{"compound": "dinickel orthosilicate spinel", "method": "vdW-DF-cx", "B0 [GPa]": 217, "measured": "bulk modulus = 227 GPa (spinel, K' fixed at 4)"}
{"compound": "rock-salt RbH", "space_group": "Fm-3m", "method": "PBE", "calculated bandgap energy [eV]": 2.92, "measured": "band gap = 4.91 eV (powder, optical transmission)"}
{"compound": "spinel zinc manganese oxide", "method": "LDA", "remark": "without LO-TO splitting", "highest-frequency Γ mode without LO–TO splitting [1/cm]": 700, "measured": "highest zone-centre phonon = 679 cm⁻¹ (tetragonal spinel, ceramic, 300 K, micro-Raman scattering)"}
{"compound": "L10 FePt", "space_group": "P4/mmm", "method": "HSE06+D3", "magnetic moment per atom [μB/atom]": 1.82, "measured": "net moment = 1.7 μB/atom"}